Calculated properties

Crystal & Symmetry & Case & Functional & Remark & Result & measured \\
\hline
Pt₄AgZn₅ & #123 & (1 1 0) surface plane, 8.0 Å thick film & GGA-PBEsol & - & N(E) within ~0.2 eV of E_F 0.388 states/eV per atom & - \\
LaRhPdP2 & P4/nmm & - & GGA-PBEsol & - & C33 254.7 GPa; C44 83.43 GPa; polycrystalline Poisson's ratio ν (Hill average) 0.303; v_L (polycrystal) 5.601 km s⁻¹; polycrystalline shear wave velocity 2.980 km s⁻¹; Θ_D (elastic) 386.0 K & - \\
CoPt₂Cu₂ & #160 & - & MACE-MPA-0 (machine-learned potential) & - & VRH shear modulus G 71.68 GPa; isotropic Young's modulus in the Voigt–Reuss–Hill (VRH) scheme 191.1 GPa; C11 328.3 GPa; C12 148.4 GPa; C13 117.0 GPa; C33 301.0 GPa & - \\
cubic BaOsO₃ & - & - & r²SCAN & - & unit-cell edge length a 4.028 Å & a = 4.026 Å (polycrystal) \\
Mg₅Zn & #123 & (1 1 0) surface plane, 6.7 Å thick film & HSE06 & - & calculated E_g 0.00 eV & - \\
FeSeS & #198 & (0 0 1) surface plane, 5.5 Å thick film & LDA & - & electron affinity χ 4.73 eV & - \\
CsHg2TlTe3Se & P1 & - & GGA-PBEsol & - & polycrystalline Poisson's ratio ν (Hill average) 0.290; v_L (polycrystal) 1.801 km s⁻¹; polycrystalline shear wave velocity 0.979 km s⁻¹; Θ_D (elastic) 96.86 K & - \\
CeTiGe & #129 & (1 0 0) surface plane, 10.0 Å thick film & GGA-PBEsol & - & N(E) within ~0.2 eV of E_F 2.483 states/eV per atom; degree of spin polarisation around E_F 46.59 %; highest spin magnetic moment among all atomic sites 0.890 Bohr magnetons & - \\
CsAgBr₂ & #129 & (1 0 0) surface plane, 10.4 Å thick film & MS-B86bl & - & electron affinity χ 2.68 eV & - \\
Sr₂Ag₂NiO₂Se₂ & #139 & neutral V_Ag center, periodic cell with 36 atoms & HSE12s & doubtful: the run may have ended in a false, metastable or unconverged electronic or spin state & total magnetic moment per cell 2.06 Bohr magnetons; highest spin magnetic moment among all atomic sites 1.744 Bohr magnetons & - \\
Ru₄Rh₃ & #176 & neutral V_Ru center (next to 5 Rh and 7 Ru), 28-atom supercell, Ru-rich conditions & GGA-PBEsol & - & defect formation energy 2.40 eV & - \\
OsClBr₃ & #9 & - & HSE06 & - & calculated largest energy gap near the Fermi level 0.917 eV; calculated energy separation between the highest filled and lowest empty states 0.917 eV; highest spin magnetic moment among all atomic sites 1.501 Bohr magnetons & - \\
Ru2CoCuAl2 & P4/mmm & (110) surface, 8.2 Å film & vdW-DF2 & - & N(E) within ~0.2 eV of E_F 1.010 states/eV per atom & - \\
ordered HfTi₂Si₀.₅Ge₀.₅O₈ & #71 & - & PBEsol0 & doubtful: it includes the strain energy of another functional's geometry & ΔH_mix relative to HfTi₂GeO₈ (Cmmm) and HfTi₂SiO₈ (Cmmm) 1.843 meV per atom & - \\
Sr₂NiO₃Cl & #129 & (1 0 0) surface plane, 5.7 Å thick film & r2SCAN+rVV10 & - & calculated E_g 0.00 eV & - \\
orthorhombic PtSi & Pnma & (110) surface, 4.5 Å film & HSE06 & - & work function φ 5.08 eV & PtSi (Pnma): work function = 5.4 eV (300 K) \\
Ba4Sr2Ca3 & C2/m & - & r²SCAN & - & minimum atomic pair distance r_min 4.033 Å & - \\
BaCaZn2Ga2 & P-3m1 & Tl substituting for Ga, 1 in 8 & r2SCAN+rVV10+SOC & - & ΔE_sub 0.10 eV & - \\
ordered In₁.₅Ga₁.₅S₄ & #44 & neutral V_S center (site 4 of 4), 28-atom supercell, referenced to the pure elements & GGA-PBEsol & - & defect formation energy 1.76 eV & - \\
V₃W₂Mo₃ & #71 & (1 0 0) surface plane, 7.7 Å thick film & r2SCAN+SOC & - & work function φ 3.98 eV & - \\
NbVMnSe4 & P1 & Te substituting for Se (next to 1 Mn, 1 Nb and 2 V), 1 in 16 & GGA-PBEsol & - & N(E) within ~0.4 eV of E_F 0.572 states/eV per atom; degree of spin polarisation around E_F 1.44 %; total magnetic moment per cell 0.591 Bohr magnetons; highest spin magnetic moment among all atomic sites 3.672 Bohr magnetons & - \\
Ca₂MgCoS₄ & #25 & - & PET-OMat-S (machine-learned potential) & - & ΔH_mix relative to CaMgS₂ (Pmmn) and CaCoS₂ (Pmmn) 65.64 meV per atom & - \\
NbW₂ & #164 & (0001) surface plane, 11.0 Å thick film & r²SCAN & - & N(E) within ~0.2 eV of E_F 0.846 states/eV per atom & - \\
LaRhP & #194 & (112̄0) surface plane, 8.2 Å thick film & r²SCAN & - & work function φ 3.51 eV & - \\